According to PBE+D3(BJ), NbSSe (#187) has an a of 3.358 angstrom, a cell parameter along the c axis of 12.20 angstrom, a density of 5.686 g cm⁻³, an average nearest-neighbor distance of 2.529 angstrom, a d_min(S–first shell) of 2.476 angstrom and a longest S bond length in the first coordination shell of 2.476 angstrom.

At the PBE+U level, Mn2CdCa2O7 (#63) shows an a of 19.19 angstrom, a unit-cell edge length b of 5.423 angstrom and a cell parameter along the c axis of 5.356 angstrom.

According to PBE, AuNiMn2Sb2 (#160) (under biaxial strain of +0.5% in the (0001) plane) has an a of 4.375 angstrom, a cell parameter along the c axis of 21.55 angstrom, a density of 8.491 g cm⁻³, an average nearest-neighbor distance of 2.596 angstrom, a d_min(Au–first shell) of 2.724 angstrom and a longest Au bond length in the first coordination shell of 2.838 angstrom.

According to PBE, Co13YTb2C2 (#191) has an a of 4.982 angstrom and a cell parameter along the c axis of 10.59 angstrom.

According to PBEsol, HgZn3S4 (Pm) has an a of 6.368 angstrom, a unit-cell edge length b of 3.855 angstrom, a cell parameter along the c axis of 6.732 angstrom, a density of 5.274 g cm⁻³, an average nearest-neighbor distance of 2.343 angstrom and a lattice parameter β (conventional cell) of 90.11 deg.

At the PBE+U level, Li3VO4 (Pmn21) shows an a of 6.369 angstrom, a unit-cell edge length b of 5.489 angstrom and a cell parameter along the c axis of 5.016 angstrom. When Li3VO4 (Pmn21) is measured, a = 6.326, b = 5.446, c = 4.947 Å (diffraction, on the paper's own axes).

According to PBEsol, Ni4SiGe3 (#6) (ε_[001] = -1%, uniaxial) has an a of 5.282 angstrom, a unit-cell edge length b of 3.431 angstrom, a cell parameter along the c axis of 5.637 angstrom, a density of 7.815 g cm⁻³, an average nearest-neighbor distance of 2.309 angstrom and a d_min(Si–first shell) of 2.260 angstrom.

According to r2SCAN+rVV10, CdGeO2 (P4mm) (at 1 GPa) has an a of 3.679 angstrom, a cell parameter along the c axis of 3.979 angstrom, a density of 6.694 g cm⁻³ and an average nearest-neighbor distance of 2.066 angstrom.

According to PBEsol, CuLi4AsF3 (#191) (ε_[0001] = +0.75%, uniaxial) has an a of 5.155 angstrom, a cell parameter along the c axis of 4.954 angstrom, a density of 3.251 g cm⁻³, an average nearest-neighbor distance of 1.990 angstrom, a d_min(Li–first shell) of 1.851 angstrom and a longest Li bond length in the first coordination shell of 1.851 angstrom.

According to r2SCAN, TiHf4C2N3 (#160) (ε_[0001] = -1.5%, uniaxial) has an a of 3.220 angstrom, a cell parameter along the c axis of 38.35 angstrom, a density of 11.98 g cm⁻³, an average nearest-neighbor distance of 2.235 angstrom, a d_min(Ti–first shell) of 2.186 angstrom and a longest Ti bond length in the first coordination shell of 2.210 angstrom.

At the PBE level, Y3Si6N11 (#100) (ε_[001] = +1%, uniaxial) shows an a of 9.946 angstrom, a cell parameter along the c axis of 4.937 angstrom, a density of 4.007 g cm⁻³, an average nearest-neighbor distance of 1.824 angstrom, a d_min(N–first shell) of 1.687 angstrom and a longest N bond length in the first coordination shell of 1.774 angstrom.

According to PBE+D3(BJ), 1T-titanium(IV) telluride (#164) (ε_[1-100] = +1.2%, uniaxial) has an a of 3.727 angstrom, a cell parameter along the c axis of 6.352 angstrom, a density of 6.636 g cm⁻³, an average nearest-neighbor distance of 2.748 angstrom, a d_min(Ti–first shell) of 2.748 angstrom and a longest Ti bond length in the first coordination shell of 2.757 angstrom. When unstrained TiTe2 (CdI2 type, P-3m1) is measured, a = 3.76, c = 6.52 Å and the density is 6.26 g/cm³ (X-ray diffraction).

At the LDA level, HfCo2 (Fd-3m) (at 12 GPa) shows an a of 6.595 angstrom, a density of 13.72 g cm⁻³, an average nearest-neighbor distance of 2.466 angstrom, a d_min(Hf–first shell) of 2.734 angstrom, a longest Hf bond length in the first coordination shell of 2.856 angstrom and a volume strain εV of -4.490 %. Measurements on HfCo2 (C15 Cu2Mg type, Fd-3m) at ambient pressure find a = 6.918 Å.

At the PBEsol level, Pb2STe (C2/m) (+1.5% uniaxial strain along [001]) shows an a of 7.467 angstrom, a unit-cell edge length b of 13.18 angstrom, a cell parameter along the c axis of 7.659 angstrom, a density of 8.053 g cm⁻³, an average nearest-neighbor distance of 2.989 angstrom and a d_min(S–first shell) of 2.910 angstrom.

According to PBEsol, NiFeMn (#44) (under biaxial strain of +2.4% in the (001) plane) (remark: doubtful) has an a of 2.469 angstrom, a unit-cell edge length b of 3.544 angstrom, a cell parameter along the c axis of 7.172 angstrom, a density of 8.967 g cm⁻³, an average nearest-neighbor distance of 2.379 angstrom and a d_min(Mn–first shell) of 2.375 angstrom.

At the PBE level, AlBP2 (#6) (ε_[001] = -0.5%, uniaxial) shows an a of 6.215 angstrom, a unit-cell edge length b of 3.532 angstrom, a cell parameter along the c axis of 8.803 angstrom, a density of 2.571 g cm⁻³, an average nearest-neighbor distance of 2.082 angstrom and a d_min(B–first shell) of 1.959 angstrom.